Computed values

Task: estimate the DFT (PBE) result for TlGaTe2 [I4/mcm].
Answer: second-order elastic constant C44 11.87 GPa, ω_max(Γ) of the simulation cell 211.4 cm^-1, Poisson's ratio (Voigt–Reuss–Hill average) 0.268, polycrystalline longitudinal elastic wave velocity v_l 2.326 km s⁻¹, shear sound speed (polycrystalline) 1.309 km s⁻¹ and θ_D from the mean sound velocity 136.1 K
Experimentally, it has a Debye temperature of 155 K (TlSe type).

Q: What does MACE-MPA-0+D3(BJ) (machine-learned potential) give for InAl2ScO6 [R3, #146]?
A: The second-order elastic constant C44 is 88.71 GPa, the ω_max(Γ) of the simulation cell is 681.5 cm^-1, the excess enthalpy over a mechanical mixture of R3 ScAl3O6 and R3 ScIn3O6 is 53.23 meV atom⁻¹, the Poisson's ratio (Voigt–Reuss–Hill average) is 0.294, the polycrystalline longitudinal elastic wave velocity v_l is 8.074 km s⁻¹ and the shear sound speed (polycrystalline) is 4.361 km s⁻¹.

Task: estimate the SevenNet-0 (machine-learned potential) result for GaAlScInO6 [R3, #146].
Answer: second-order elastic constant C44 71.56 GPa, ω_max(Γ) of the simulation cell 641.9 cm^-1, excess enthalpy over a mechanical mixture of R3 InAlGa2O6 and R3 InSc2AlO6 -2.306 meV atom⁻¹, Poisson's ratio (Voigt–Reuss–Hill average) 0.323, polycrystalline longitudinal elastic wave velocity v_l 7.261 km s⁻¹ and shear sound speed (polycrystalline) 3.716 km s⁻¹

Q: What does PET-OMat-S (machine-learned potential) give for Ag3CuCo4 [P-6m2, #187]?
A: The second-order elastic constant C44 is 35.67 GPa, the ω_max(Γ) of the simulation cell is 270.4 cm^-1 and the excess enthalpy over a mechanical mixture of P-6m2 CoAg and P-6m2 CoCu is 24.40 meV atom⁻¹.

Q: What does DFT (PBEsol) give for PbSnSSe [R3m]?
A: The second-order elastic constant C44 is 51.26 GPa, the Poisson's ratio (Voigt–Reuss–Hill average) is 0.263, the polycrystalline longitudinal elastic wave velocity v_l is 3.788 km s⁻¹, the shear sound speed (polycrystalline) is 2.148 km s⁻¹ and the θ_D from the mean sound velocity is 240.5 K.

Q: What does DFT (PBEsol) give for Sn2S3Te [R-3m] (remark: doubtful)?
A: The second-order elastic constant C44 is 22.91 GPa, the Poisson's ratio (Voigt–Reuss–Hill average) is 0.340, the polycrystalline longitudinal elastic wave velocity v_l is 3.342 km s⁻¹, the shear sound speed (polycrystalline) is 1.647 km s⁻¹ and the θ_D from the mean sound velocity is 187.1 K.

Q: What does PET-MAD-S 1.6 (machine-learned potential) give for VGaSe4 [I-4, #82]?
A: The second-order elastic constant C44 is 16.76 GPa and the Poisson's ratio (Voigt–Reuss–Hill average) is 0.225.

Task: estimate the MACE-MPA-0 (machine-learned potential) result for HgInAlO4 [R3m].
Answer: second-order elastic constant C44 18.89 GPa

Q: What does PET-OMat-S (machine-learned potential) give for PdNiCo6Si8 [R3, #146]?
A: The second-order elastic constant C44 is 86.85 GPa, the ω_max(Γ) of the simulation cell is 432.0 cm^-1, the excess enthalpy over a mechanical mixture of R3 Co3NiSi4 and R3 Co3PdSi4 is 1.728 meV atom⁻¹, the Poisson's ratio (Voigt–Reuss–Hill average) is 0.305, the polycrystalline longitudinal elastic wave velocity v_l is 6.986 km s⁻¹ and the shear sound speed (polycrystalline) is 3.697 km s⁻¹.

Task: estimate the PET-MAD-S 1.6 (machine-learned potential) result for CdLi4P2 [R-3m, #166].
Answer: second-order elastic constant C44 11.96 GPa and Poisson's ratio (Voigt–Reuss–Hill average) 0.214

Task: estimate the PET-OMat-S (machine-learned potential) result for SnGe7Si2 [R3m, #160].
Answer: second-order elastic constant C44 37.06 GPa, Poisson's ratio (Voigt–Reuss–Hill average) 0.215 and empirically estimated Vickers hardness 6.121 GPa

Task: estimate the PET-OMat-S (machine-learned potential) result for CuNiCo [P3m1, #156].
Answer: second-order elastic constant C44 62.74 GPa, Poisson's ratio (Voigt–Reuss–Hill average) 0.313, polycrystalline longitudinal elastic wave velocity v_l 5.553 km s⁻¹, shear sound speed (polycrystalline) 2.895 km s⁻¹ and θ_D from the mean sound velocity 431.9 K

Task: estimate the SevenNet-0 (machine-learned potential) result for Co9Ta2Ti [P3m1, #156].
Answer: second-order elastic constant C44 24.73 GPa and Poisson's ratio (Voigt–Reuss–Hill average) 0.402

Q: What does SevenNet-0 (machine-learned potential) give for PbTiSr2O6 [P4mm, #99]?
A: The second-order elastic constant C44 is 42.89 GPa, the ω_max(Γ) of the simulation cell is 717.2 cm^-1, the Poisson's ratio (Voigt–Reuss–Hill average) is 0.273, the polycrystalline longitudinal elastic wave velocity v_l is 4.813 km s⁻¹, the shear sound speed (polycrystalline) is 2.688 km s⁻¹ and the θ_D from the mean sound velocity is 365.6 K.

Task: estimate the GFN1-xTB (tight binding) result for Si5Ge4Sn [R3m].
Answer: second-order elastic constant C44 29.82 GPa, Poisson's ratio (Voigt–Reuss–Hill average) 0.299 and empirically estimated Vickers hardness 5.146 GPa

Task: estimate the SevenNet-0 (machine-learned potential) result for Cu3InO2 [R-3m, #166] (remark: doubtful: it relaxed to a cell whose proportions differ from the given one's by over 8%).
Answer: second-order elastic constant C44 7.54 GPa

Task: estimate the MACE-MPA-0 (machine-learned potential) result for Ga3SbS4 [I4/mmm, #139].
Answer: second-order elastic constant C44 14.93 GPa

Task: estimate the MACE-MPA-0 (machine-learned potential) result for PdNiBi2 [P-3m1].
Answer: second-order elastic constant C44 42.16 GPa

Task: estimate the PET-OMat-S (machine-learned potential) result for Zn2MgS2Se [I-4m2, #119].
Answer: second-order elastic constant C44 34.82 GPa

Q: What does PET-OMAD-S+D3(BJ) (machine-learned potential) give for In2TeSe [R3m, #160]?
A: The second-order elastic constant C44 is 12.44 GPa and the Poisson's ratio (Voigt–Reuss–Hill average) is 0.297.

Q: What does DFT (PBE) give for xenotime YPO4 [I41/amd]?
A: The second-order elastic constant C44 is 70.37 GPa, the ω_max(Γ) of the simulation cell is 1007 cm^-1, the Poisson's ratio (Voigt–Reuss–Hill average) is 0.300, the polycrystalline longitudinal elastic wave velocity v_l is 7.160 km s⁻¹, the shear sound speed (polycrystalline) is 3.825 km s⁻¹ and the θ_D from the mean sound velocity is 552.0 K.

Q: What does PBE+D3(BJ) give for 3R-MoSeS [R3m]?
A: The second-order elastic constant C44 is 25.27 GPa, the ω_max(Γ) of the simulation cell is 437.1 cm^-1 and the excess enthalpy over a mechanical mixture of R3m MoS2 and R3m MoSe2 is 3.270 meV atom⁻¹.

Q: What does PET-MAD-S 1.6 (machine-learned potential) give for Ti2ZrHfN4 [R-3m, #166]?
A: The second-order elastic constant C44 is 180.6 GPa, the Poisson's ratio (Voigt–Reuss–Hill average) is 0.241, the polycrystalline longitudinal elastic wave velocity v_l is 7.186 km s⁻¹, the shear sound speed (polycrystalline) is 4.199 km s⁻¹ and the θ_D from the mean sound velocity is 628.5 K.

Task: estimate the MACE-MPA-0 (machine-learned potential) result for Al5As4Sb [I-4m2].
Answer: second-order elastic constant C44 44.41 GPa, Poisson's ratio (Voigt–Reuss–Hill average) 0.314, empirically estimated Vickers hardness 4.770 GPa, polycrystalline longitudinal elastic wave velocity v_l 5.551 km s⁻¹, shear sound speed (polycrystalline) 2.892 km s⁻¹ and θ_D from the mean sound velocity 331.9 K

Task: estimate the MACE-MPA-0+D3(BJ) (machine-learned potential) result for ZnCdMgO3 [P3m1, #156].
Answer: second-order elastic constant C44 22.26 GPa and Poisson's ratio (Voigt–Reuss–Hill average) 0.380

Task: estimate the DFT (PBEsol) result for AlYLuMg [F-43m, #216].
Answer: second-order elastic constant C44 65.40 GPa, Poisson's ratio (Voigt–Reuss–Hill average) 0.240, polycrystalline longitudinal elastic wave velocity v_l 4.450 km s⁻¹, shear sound speed (polycrystalline) 2.601 km s⁻¹ and θ_D from the mean sound velocity 300.5 K

Q: What does MACE-MPA-0 (machine-learned potential) give for hexagonal GaP?
A: The second-order elastic constant C44 is 35.96 GPa, the Poisson's ratio (Voigt–Reuss–Hill average) is 0.279, the polycrystalline longitudinal elastic wave velocity v_l is 5.870 km s⁻¹, the shear sound speed (polycrystalline) is 3.252 km s⁻¹ and the θ_D from the mean sound velocity is 391.0 K.
As measured, GaP (F-43m) has a longitudinal speed of sound of 6.32 km/s (298 K), a transverse speed of sound of 3.75 km/s and a Debye temperature of 444 K (from the low-temperature elastic constants, on a single crystal). As measured, GaP (zincblende, F-43m) has a Poisson's ratio of 0.307.

Q: What does PET-OMat-S (machine-learned potential) give for Th5Bi3 [P63/mcm] (remark: doubtful: the cell is unstable against strain in DFT)?
A: The second-order elastic constant C44 is 19.77 GPa and the Poisson's ratio (Voigt–Reuss–Hill average) is 0.334.

Q: What does PET-OMAD-S (machine-learned potential) give for Ti3Ta3Al2C4 [P3m1]?
A: The second-order elastic constant C44 is 134.3 GPa and the Poisson's ratio (Voigt–Reuss–Hill average) is 0.222.

Q: What does DFT (PBE) give for Al2Ga2Sb3As [R3m, #160]?
A: The second-order elastic constant C44 is 27.49 GPa, the ω_max(Γ) of the simulation cell is 320.9 cm^-1, the Poisson's ratio (Voigt–Reuss–Hill average) is 0.246, the empirically estimated Vickers hardness is 4.624 GPa, the polycrystalline longitudinal elastic wave velocity v_l is 4.440 km s⁻¹ and the shear sound speed (polycrystalline) is 2.575 km s⁻¹.

Task: estimate the MACE-MPA-0 (machine-learned potential) result for Ge5Si7 [P3m1, #156].
Answer: second-order elastic constant C44 43.07 GPa, Poisson's ratio (Voigt–Reuss–Hill average) 0.248 and empirically estimated Vickers hardness 7.445 GPa

Task: estimate the PET-OMat-S+D3(BJ) (machine-learned potential) result for SnTiSi8C10 [R3m, #160].
Answer: second-order elastic constant C44 85.78 GPa, ω_max(Γ) of the simulation cell 922.7 cm^-1, Poisson's ratio (Voigt–Reuss–Hill average) 0.231, polycrystalline longitudinal elastic wave velocity v_l 9.790 km s⁻¹, shear sound speed (polycrystalline) 5.792 km s⁻¹ and θ_D from the mean sound velocity 857.1 K